First-principles data

In3N2As (Imm2), -2% biaxial strain in the (001) plane | PBEsol | volume per atom 18.7 Å3/atom
HfSnNO (R3m) | PBEsol | volume per atom 15.6 Å3/atom
Fe7Co (Im-3m), -2.4% biaxial strain in the (001) plane | PBEsol | volume per atom 10.7 Å3/atom
MoSi2-type Au2Al, -1% uniaxial strain along [001] | PET-OMat-S (machine-learned potential) | volume per atom 16.7 Å3/atom
PtGeO2 (R-3m) | PBEsol | volume per atom 12.2 Å3/atom
eta-AuSn4 (Ccce) | PET-OMAD-S (machine-learned potential) | volume per atom 24.8 Å3/atom [experiment: AuSn4 (Aea2): volume 24.84 Å³/atom (diffraction)]
δ1-MoN | MACE-MPA-0 (machine-learned potential) | volume per atom 9.9 Å3/atom [experiment: MoN (P63mc): volume 10.01 Å³/atom (diffraction)]
Ti4C3N (Pm-3m), -1.5% uniaxial strain along [001] | PBEsol | volume per atom 9.6 Å3/atom
V5Cu4Ga4 (I4/m) | PBE | volume per atom 13.8 Å3/atom
WTiS4 (Imma), at 20 GPa | r2SCAN | volume per atom 15.4 Å3/atom
InGaO3 (Cm) | r2SCAN | volume per atom 11.9 Å3/atom [experiment: InGaO3 (P63/mmc): volume 11.42 Å³/atom (diffraction)]
MgCdZn2O4 (P3m1), -1% uniaxial strain along [1-100] | CHGNet 0.3.0 (machine-learned potential) | volume per atom 13.5 Å3/atom